First-principles data

r2SCAN+D3(BJ) run on orthorhombic tin oxide (SnO₂) in Pnma, orthorhombic, (100) surface plane, 9.2 Å thick layer finished: calculated smallest direct gap = 1.301 eV; vs observed: bulk SnO2 (rutile, P42/mnm): band gap 3.7 eV
PBEsol+D3(BJ) run on HgI2 in I41/amd, sheet, 1 layer finished: calculated smallest direct gap = 1.970 eV; vs observed: bulk HgI2 (tetragonal, P42/nmc): band gap 2.13 eV (300 K, direct)
HSE06 hybrid DFT run on rhombohedral Ca₂AsI (112̄0) surface in R3̄m, rhombohedral, 4.3 Å thick layer finished: calculated smallest direct gap = 2.183 eV
DFT-LDA run on monoclinic ordered Cs₀.₂Rb₀.₈F (010) surface in C2/m, monoclinic, 4.0 Å thick layer finished: calculated smallest direct gap = 5.125 eV
DFT (PBEsol) run on cubic rubidium sodium rhodium fluoride (Rb₂NaRhF₆) in Fm3̄m, cubic, (110) surface plane, 9.0 Å thick layer finished: calculated smallest direct gap = 1.409 eV
DFT (PBEsol) run on cubic cesium potassium iridium hydride (Cs₂KIrH₆) in Fm3̄m, cubic, (110) surface plane, 9.3 Å thick layer finished: calculated smallest direct gap = 1.848 eV
HSE06 hybrid DFT run on Cd5Se3Te2 in I-4m2, (100) surface, 4.4 Å film finished: calculated smallest direct gap = 2.515 eV; vs observed: CdSe0.6Te0.4 (hexagonal, P63mc): band gap 1.55 eV (film, optical absorption)
HSE03 run on Pb4SnSTe4 in Cm, (010) surface, 4.6 Å film finished: calculated smallest direct gap = 1.491 eV
HSE12s+SOC run on monoclinic AlGaSSe₂ (010) surface in Cc, monoclinic, 5.7 Å thick layer finished: calculated smallest direct gap = 2.641 eV
HSE06 hybrid DFT run on rhombohedral Ga₄InPAs₄ (112̄0) surface in R3m, rhombohedral, 8.1 Å thick layer finished: calculated smallest direct gap = 1.951 eV
DFT (PBEsol) run on CsAuSe3 in C2/c, (001) surface, 3.5 Å film finished: calculated smallest direct gap = 2.026 eV
HSE12s run on InSiTe3 in P-31m, sheet, 2 layers finished: calculated smallest direct gap = 1.310 eV
HSE06 hybrid DFT run on In2GaAlSe6 in C2/c, (001) surface, 10.5 Å film finished: calculated smallest direct gap = 2.347 eV
HSE06+D3 run on orthorhombic ordered In₀.₅Ga₀.₅Se in Imm2, orthorhombic, sheet, layer count 2 finished: calculated smallest direct gap = 2.070 eV
optB88-vdW run on 2H-NiBaO₃ (112̄0) surface in P6₃/mmc, hexagonal, 8.4 Å thick layer finished: calculated smallest direct gap = 0.750 eV
HISS+SOC run on rock-salt SrPo (001) surface, 16.9 Å thick layer finished: calculated smallest direct gap = 1.808 eV